Computed values

- B8 BaO: LDA lowest optical phonon frequency at Γ (imaginary shown as negative) 89.65 cm^-1
- Rb2NaGaI4 [#10]: PBEsol lowest optical phonon frequency at Γ (imaginary shown as negative) 25.86 cm^-1, mean clamped-ion dielectric constant 3.829, directionally averaged long-wavelength refractive index 1.957
- Pb3SnSeTe3 [#123]: GFN1-xTB (tight binding) lowest optical phonon frequency at Γ (imaginary shown as negative) -70.61 cm^-1
- orthorhombic LaTaO4: r2SCAN lowest optical phonon frequency at Γ (imaginary shown as negative) 54.44 cm^-1, mean clamped-ion dielectric constant 4.692, directionally averaged long-wavelength refractive index 2.166; vs measured: LaTaO4 (monoclinic P21/c): electronic permittivity = 4.63 (ceramic, 300 K, infrared reflectivity fit)
- CuTlTe2 [I-42d], -1% biaxial strain in the (001) plane: PBEsol lowest optical phonon frequency at Γ (imaginary shown as negative) 36.25 cm^-1
- Mg2SO [#65], strained +5.4% in shear between [010] and [100]: PBEsol lowest optical phonon frequency at Γ (imaginary shown as negative) 55.53 cm^-1, mean clamped-ion dielectric constant 3.778, directionally averaged long-wavelength refractive index 1.944
- AlSb [#136], with the lattice vectors of GaSb: optB88-vdW lowest optical phonon frequency at Γ (imaginary shown as negative) 14.87 cm^-1
- Ba2GeSe4 [#40]: PBEsol lowest optical phonon frequency at Γ (imaginary shown as negative) 29.72 cm^-1, mean clamped-ion dielectric constant 6.285, directionally averaged long-wavelength refractive index 2.507
- ordered Sc3Cu2Al0.5In0.5 [#139]: r2SCAN lowest optical phonon frequency at Γ (imaginary shown as negative) 28.29 cm^-1
- Pb4SnTe5 [#166], -3% biaxial strain parallel to (0001): r2SCAN lowest optical phonon frequency at Γ (imaginary shown as negative) -28.01 cm^-1
- W2SiC [#44]: r2SCAN lowest optical phonon frequency at Γ (imaginary shown as negative) 149.4 cm^-1
- HfNiCuIn [#216], -2% biaxial strain parallel to (001): r2SCAN lowest optical phonon frequency at Γ (imaginary shown as negative) 132.0 cm^-1
- BaMg2Cu2 [#139]: HSE06 lowest optical phonon frequency at Γ (imaginary shown as negative) 87.37 cm^-1
- LiInTe2 [#164], under an applied pressure of 6 GPa: HSE06 lowest optical phonon frequency at Γ (imaginary shown as negative) 104.4 cm^-1
- CoPt3Al4 [#146], under an applied pressure of 4.5 GPa: r2SCAN lowest optical phonon frequency at Γ (imaginary shown as negative) 102.5 cm^-1
- Sc2Co3Ga [R-3m], at 10 GPa: optPBE-vdW lowest optical phonon frequency at Γ (imaginary shown as negative) 112.9 cm^-1